First-principles data

crystal	space group	system	measured	method	remark	computed minimum direct band gap [eV]
Ca3WO6	P21/c	-	-	PBE0	-	5.73
NaCl-type argentous fluoride	-	-	smallest direct gap = 4.63 eV (single crystal, direct transition at zone centre)	HSE06+D3	-	3.05
InGaO<sub>3</sub> II	-	-	InGaO3 (β-Ga2O3 type, C2/m): band gap = 3.3 eV (approximate)	revPBE	-	1.48
chalcopyrite magnesium silicon diphosphide	-	at the r2SCAN geometry	band gap = 2.34 eV (chalcopyrite, UV-vis-NIR transmittance)	LC-ωPBE	-	6.34
monoclinic CsCdInTe<sub>3</sub>	C2/c, no. 15	lattice parameters and atomic positions from r2SCAN+rVV10	band gap = 1.78 eV (monoclinic)	HSE06 with spin-orbit coupling	-	1.82
half-Heusler ErPdSb	-	-	-	r2SCAN0	4f levels left out	1.94
orthorhombic LuFeO<sub>3</sub>	Pnma, no. 62	DFT+U geometry obtained with the r2SCAN functional	optical gap = 2.06 eV (orthorhombic perovskite, powder, UV-visible absorbance)	r2SCANh	-	3.12
trigonal caesium antimony bromide	P-3m1, no. 164	lattice parameters and atomic positions from r2SCAN+rVV10	optical gap = 2.3 eV (powder)	HISS	-	2.60